crystal, space group, case, theory, remark, result, experiment
KNi2Se2, "I4/mmm, No. 139", -2% biaxial strain in the (001) plane, DFT (PBEsol), -, volume 19 Å³/atom, "unstrained KNi2Se2 (I4/mmm): volume 20.49 Å³/atom (300 K, diffraction)"
MnBi2S4, -, sheet, DFT (PBEsol), -, ionization energy 5.5 eV, -
hafnium monosilicide, "Cmcm, No. 63", -, DFT (PBE), -, density 9.688 g/cm³; mean distance to the nearest neighbour 2.720 Å; lattice constant a 3.894 Å; lattice constant b 4.800 Å; lattice constant c 7.577 Å; shortest distance from Hf to another atom 2.720 Å, "HfSi (FeB type, Pnma): density 10.27 g/cm³"
ordered InAs0.5Sb0.5, "P-4m2, No. 115", "+3% biaxial strain in the (001) plane, other dimensions held", DFT (PBEsol), doubtful, energy relative to the unstrained cell 17.20 meV/atom, -
thallium monoiodide, -, "2D sheet, +1.5% biaxial strain in its plane", PBE0@PBE, -, calculated smallest direct gap 4.216 eV, -
2H-stannic sulfide, -, "+2% uniaxial strain along [1-100], other dimensions held", PBE+D3(BJ), -, mean distance to the nearest neighbour 2.585 Å; shortest distance from S to its first shell of neighbours 2.585 Å; longest distance from S to its first shell of neighbours 2.610 Å, -
AgCuPdBi, "F-43m, No. 216", -, PET-MAD-S 1.6 (machine-learned potential), -, elastic constant C11 84.38 GPa; elastic constant C12 100.1 GPa; elastic constant C44 -11.09 GPa, -
ordered W0.75Mo0.25SeTe, "Cm, No. 8", +0.8% biaxial strain in the (100) plane, PBE+D3(BJ), -, "energy relative to the unstrained cell 1.434 meV/atom; mean in-plane stress, positive in tension 1.455 GPa", -
Ga6Se5S, -, 2D sheet, SCAN, -, mean electron effective mass 0.19 m_e, -
Hf2TiVO8, "C2/m, No. 12", -0.8% biaxial strain in the (001) plane, DFT (PBEsol), -, volume 11 Å³/atom, -
K3Sb2Cl9, "P321, No. 150", -, DFT-LDA, -, formation energy -1.5 eV/atom, -
vacancy-ordered double perovskite Cs2PbCl6, Fm-3m, -, PBE+D3(BJ), -, calculated band gap 1.4 eV, -